{"compound": "PbGa", "space_group": "R-3m", "method": "DFT-PBE", "D(E) averaged from about 0.2 eV below to about 0.2 eV above E_F [states/eV per atom]": 0.462, "average band velocity magnitude at E_F [10⁵ m/s]": 12.07}
{"compound": "Ge2SiN4", "space_group": "P21/m", "system": "+3% biaxial strain parallel to (001)", "method": "PBE+D3(BJ)", "hole conductivity effective mass (directional harmonic mean) [m_e]": 1.177}
{"compound": "MnFe2Pd4Ni5", "space_group": "Pmm2", "system": "+2% biaxial strain parallel to (001)", "method": "DFT (LDA)", "D(E) averaged from about 0.4 eV below to about 0.4 eV above E_F [states/eV per atom]": 1.016, "spin polarization around the Fermi energy [%]": -37.12, "largest local magnetic moment (spin contribution) [μ_B]": 3.372}
{"compound": "LiPbAlBi2", "space_group": "Pmmm", "method": "PET-OMAD-S (machine-learned potential)", "remark": "doubtful: it relaxed to a cell whose proportions differ from the given one's by over 8%", "softest optical mode frequency at q = 0 (negative if unstable) [1/cm]": -25.97}
{"compound": "ordered Hg0.5Zn0.5Se", "space_group": "P3m1", "method": "Stillinger-Weber (force field)", "remark": "without LO-TO splitting", "highest phonon wavenumber at q = 0 (without LO–TO splitting) [1/cm]": 317}
{"compound": "Ga2NP", "space_group": "P3m1", "method": "MACE-MPA-0 (machine-learned potential)", "average volume per atom [Å³ per atom]": 16.1}
{"compound": "Ti8C5", "space_group": "R-3m", "system": "+1% biaxial strain parallel to (0001)", "method": "DFT-PBEsol", "strain component in the direction normal to (0001) [%]": -0.557}
{"compound": "Ba2LaAsO6", "space_group": "Fm-3m", "method": "DFT (LDA)", "remark": "doubtful", "hole conductivity effective mass (directional harmonic mean) [m_e]": 1.587}
{"compound": "ordered AlSb0.75P0.25", "space_group": "P-43m", "system": "[111] axis strained uniaxially by +1%", "method": "DFT-PBEsol", "softest optical mode frequency at q = 0 (negative if unstable) [1/cm]": 65.93}
{"compound": "Nb2PtCu", "space_group": "P4/mmm", "method": "SevenNet-l3i5 (machine-learned potential)", "enthalpy of formation [eV per atom]": -0.21}
{"compound": "ordered HgSnSe0.5Te1.5", "space_group": "P4/mmm", "system": "constrained to the Pb2Sn2SeTe3 lattice", "method": "WC", "D(E) averaged from about 0.2 eV below to about 0.2 eV above E_F [states/eV per atom]": 0.346}
{"compound": "NbSiCSn", "space_group": "R3m", "method": "DFT (LDA)", "average volume per atom [Å³ per atom]": 16.3}
{"compound": "ordered GaP0.2As0.6Sb0.2", "space_group": "Cm", "method": "GFN1-xTB (tight binding)", "incompressibility [GPa]": 58}
{"compound": "KScTi2O6", "space_group": "Amm2", "method": "SevenNet-l3i5 (machine-learned potential)", "softest optical mode frequency at q = 0 (negative if unstable) [1/cm]": -90.04}
{"compound": "ordered Sn0.5Ge0.5O2", "space_group": "P-421m", "method": "DFT-r2SCAN", "theoretical bandgap [eV]": 1.78}
{"compound": "KCo2Hg9", "space_group": "P6/mmm", "method": "PET-OMat-S (machine-learned potential)", "incompressibility [GPa]": 32}
{"compound": "PbTi2SnO6", "space_group": "P4/mmm", "method": "DFT-PBE", "average volume per atom [Å³ per atom]": 12.4}
{"compound": "Bh CoPt", "space_group": "P-6m2", "system": "at 8 GPa", "method": "DFT (LDA)", "total magnetic moment per atom [μB per atom]": 1.07, "experimental value": "CoPt (L1_0, P4/mmm) at ambient pressure: saturation moment per atom 0.95 μB (sample only partially ordered, neutron diffraction)"}
{"compound": "GdCdBi2", "space_group": "P6/mmm", "method": "PBE+U", "theoretical band gap on the k-point mesh, which may exceed the true gap (0 if below 0.1 eV) [eV]": 0.00}
{"compound": "Ta3Ga", "space_group": "Cmmm", "method": "DFT-PBEsol", "D(E) averaged from about 0.2 eV below to about 0.2 eV above E_F [states/eV per atom]": 0.892, "average band velocity magnitude at E_F [10⁵ m/s]": 4.217}
{"compound": "t-ZrO2", "system": "[110] axis strained uniaxially by +3%", "method": "DFT-PBEsol", "remark": "without LO-TO splitting", "highest phonon wavenumber at q = 0 (without LO–TO splitting) [1/cm]": 632, "experimental value": "unstrained ZrO2 (tetragonal, P42/nmc): highest zone-centre phonon 648 cm⁻¹ (powder, Raman spectroscopy)"}
{"compound": "CoPtNi2Si4", "space_group": "Pm", "system": "[100] axis strained uniaxially by +1.6%", "method": "DFT-PBE", "average volume per atom [Å³ per atom]": 12.9}
{"compound": "AgCuI2", "system": "free-standing 2D crystal", "method": "DFT (LDA)", "CBM depth below vacuum [eV]": 3.14}
{"compound": "CuAu-type In0.5Ga0.5As", "method": "DFT-PBEsol", "theoretical bandgap [eV]": 0.00, "experimental value": "In0.5Ga0.5As (alloy, F-43m): band gap 0.81 eV"}
{"compound": "21R-SiC", "method": "GFN1-xTB (tight binding)", "theoretical minimum direct energy gap [eV]": 2.970, "experimental value": "SiC (3C, F-43m): smallest direct gap 6.0 eV (298 K)"}
{"compound": "SnWS4", "space_group": "P2/m", "system": "at a pressure of 4 GPa", "method": "rev-vdW-DF2", "D(E) averaged from about 0.2 eV below to about 0.2 eV above E_F [states/eV per atom]": 0.295}
{"compound": "TiHf", "space_group": "Pmm2", "method": "DFT-r2SCAN", "remark": "doubtful: it includes the strain energy of another functional's geometry", "enthalpy of formation [eV per atom]": 0.02}
{"compound": "AgGaSeTe", "space_group": "Cm", "system": "[001] axis strained uniaxially by -2.4%", "method": "DFT (LDA)", "D(E) averaged from about 0.2 eV below to about 0.2 eV above E_F [states/eV per atom]": 0.418, "average band velocity magnitude at E_F [10⁵ m/s]": 6.856, "strain energy [meV per atom]": 1.816, "longitudinal stress in uniaxial tension (+) or compression (−) [GPa]": -1.000}
{"compound": "CoCuAl5", "space_group": "Cm", "system": "[010] axis strained uniaxially by +2.4%", "method": "DFT (LDA)", "theoretical bandgap [eV]": 0.00}
{"compound": "SiO2", "space_group": "P6222", "method": "DFT-PBEsol", "remark": "doubtful", "hole conductivity effective mass (directional harmonic mean) [m_e]": 2.963}
{"compound": "TiWS2Te2", "space_group": "P-6m2", "system": "at a pressure of 1 GPa", "method": "DFT-r2SCAN", "theoretical bandgap [eV]": 0.00}
{"compound": "K3TaNb2O9", "space_group": "Cm", "system": "+3% biaxial strain parallel to (001)", "method": "DFT-PBEsol", "strain energy [meV per atom]": 11.50, "mean in-plane stress σ_∥ (positive = tensile) [GPa]": 4.749}